First-principles data

1. rhombohedral FeMnO<sub>3</sub> (#148): DFT (LDA) net moment 0.20 μB/atom
2. 1T-chromium ditelluride: DFT (LDA) net moment 0.78 μB/atom; vs lab value: saturation moment per atom = 0.5667 μB
3. VRuPtAu (Pmmm): DFT (r2SCAN) (remark: doubtful) net moment 0.07 μB/atom
4. tetragonal DyCoSi (#129): PBEsol+SOC net moment 1.55 μB/atom
5. hexagonal Mo<sub>3</sub>Rh<sub>2</sub>Co (#187), at 4 GPa: DFT (LDA) net moment 0.05 μB/atom
6. Ba2LaRuO6 (No. 148), +2% uniaxial strain along [0001]: DFT (r2SCAN) (remark: not the ground state) net moment 0.30 μB/atom
7. Co2Pt2Al (C2/m): LDA+SOC net moment 0.57 μB/atom
8. rhombohedral Cd<sub>2</sub>Fe<sub>3</sub>Si (#166), +1.6% biaxial strain in the (0001) plane: DFT (LDA) net moment 0.88 μB/atom